DFT results

Task: estimate the PBEsol result for double perovskite InAgCs2Br6 (with the lattice vectors of Cs2AgBiBr6).
Answer: second-order elastic constant C11 10.60 GPa, second-order elastic constant C12 21.48 GPa and second-order elastic constant C44 8.18 GPa

Q: What does PBEsol give for Nb3Ta in P4/mmm (with the lattice vectors of TaMo3)?
A: The ρ_ph(300 K) in the ab plane is 12.72 μΩ·cm, the c-axis resistivity due to electron-phonon scattering at room temperature is 12.35 μΩ·cm, the dimensionless electron–phonon coupling λ_el-ph is 1.072 and the electron mean free path at room temperature is 3.596 nm.

Task: estimate the PBEsol result for tetragonal TlInSe2 in I4/mcm.
Answer: ΔE_f -0.5 eV per atom

Q: What does r²SCAN give for AlRu in P3m1?
A: The ρλ figure of merit for basal-plane transport is 10.78 10⁻¹⁶ Ω m² and the ρλ along the c-axis is 23.34 10⁻¹⁶ Ω m².

Task: estimate the PET-MAD-S 1.6 (machine-learned potential) result for MoWHfC2 in R3m.
Answer: second-order elastic constant C44 148.6 GPa, Voigt-Reuss-Hill Poisson ratio ν_VRH 0.272, speed of sound (longitudinal, polycrystalline) 5.721 km s⁻¹, polycrystalline transverse sound velocity 3.203 km s⁻¹ and Debye temperature (elastic) 457.7 K

Task: estimate the PET-OMat-S (machine-learned potential) result for CuIrMoW in Pmm2.
Answer: ΔE_f 0.0 eV per atom

As measured, TlI (Cmcm) has a volume of 38.86 Å³/atom (diffraction).
Task: estimate the r²SCAN result for TlI in Cmcm.
Answer: mean atomic volume 40 Å³/atom

Task: estimate the LDA result for alpha-Sn in Fd-3m (-2% biaxial strain in the (001) plane).
Answer: density of electronic states g(E) within roughly 0.2 eV on either side of the Fermi level 0.050 states/eV per atom, energy relative to the unstrained structure 5.946 meV atom⁻¹ and ⟨σ_∥⟩ (tension positive) -1.439 GPa

Experimentally, Nb (Im-3m) has a volume of 17.98 Å³/atom (diffraction).
Task: estimate the r²SCAN result for body-centered cubic Nb.
Answer: mean atomic volume 18 Å³/atom

In experiments on ZnO (P63mc), the shear modulus is 46.3 GPa (wurtzite, single crystal, 298 K, Hill average from single-crystal constants, ultrasonic pulse), the Young's modulus is 125 GPa (polycrystal, 298 K), the C11 is 208.8 GPa (wurtzite), the C12 is 121.1 GPa (single crystal, 300 K) and the C13 is 105.1 GPa (zincite, single crystal, 298 K).
Q: What does PBEsol give for wurtzite ZnO?
A: The Hill-averaged shear modulus G_H is 39.45 GPa, the Hill-averaged Young's modulus is 108.7 GPa, the second-order elastic constant C11 is 203.1 GPa, the second-order elastic constant C12 is 126.7 GPa and the second-order elastic constant C13 is 111.9 GPa.

As measured, GaSb (F-43m) at ambient pressure has a = 6.09 Å (single crystal, 300 K) and a density of 5.6 g/cm³.
Task: estimate the PBEsol result for zinc-blende GaSb (1 GPa).
Answer: a-axis length 6.074 Å, mass per unit volume 5.676 g/cm^3, average nearest-neighbor distance 2.630 Å, minimum distance from Sb to its nearest neighbors 2.630 Å, longest Sb–neighbour distance in the first coordination sphere 2.630 Å and dilatation ΔV/V -1.867 %

Task: estimate the PET-OMat-S (machine-learned potential) result for zinc-blende GaAs in F-43m (+3% biaxial strain in the (111) plane, other dimensions held).
Answer: energy relative to the unstrained structure 18.88 meV atom⁻¹ and ⟨σ_∥⟩ (tension positive) 3.909 GPa